Q: What does GGA-PBEsol give for tetragonal Fe2Co5Ni [#139]?
A: The lowest zone-center optical phonon frequency (negative if imaginary) is 119.5 cm^-1.

Task: estimate the HSE06+D3 result for ZrTeSe4 [C2/m].
Answer: calculated bandgap 1.0 eV

Task: estimate the HSE result for tetragonal TaW6Mo [#123] (remark: without LO-TO splitting).
Answer: highest phonon wavenumber at q = 0 (without LO–TO splitting) 250 cm^-1

Task: estimate the optB88-vdW result for tetragonal Zr3Ru2Cu [#123] (on the lattice of Zr3Fe2Cu).
Answer: density of states within about 0.2 eV of the Fermi energy 0.612 states/eV per atom

Task: estimate the r²SCAN+D3(BJ) result for monoclinic SiSSe [#14] (+2% uniaxial strain along [001]).
Answer: calculated direct gap E_g,dir 3.119 eV

Q: What does r²SCAN give for Pb2Ge3C [P3m1]?
A: The enthalpy of formation is 0.6 eV per atom.

As measured, unstrained FeSi (P213) has a smallest direct gap of 0.08 eV (single crystal, 4.2 K, infrared reflectivity and THz spectroscopy).
Q: What does r²SCAN give for naquite (FeSi) (-4.5% biaxial strain in the (110) plane) (remark: doubtful: the gap is so narrow that the bands may be crossed or inverted)?
A: The calculated direct gap E_g,dir is 0.168 eV.

Q: What does r²SCAN give for Nb2SSeTe2 [P3m1] (+1% biaxial strain in the (0001) plane, other dimensions held)?
A: The density of states within about 0.4 eV of the Fermi energy is 0.728 states/eV per atom.

Task: estimate the MS2 result for rhombohedral CsRbSn2O3 [#166].
Answer: hole conductivity effective mass (directional harmonic mean) 0.255 m₀

Q: What does GGA-PBEsol give for Hf2Ir2Co2InGa [I-4]?
A: The mean atomic volume is 15 Å3/atom.

Task: estimate the TPSSh result for corundum-type Mg4Ta2O9 (at 3 GPa).
Answer: calculated bandgap 5.4 eV

Q: What does evGW0@PBEsol give for BaPd2S4 [P21/m] (-1.6% biaxial strain in the (001) plane)?
A: The calculated direct gap E_g,dir is 1.609 eV.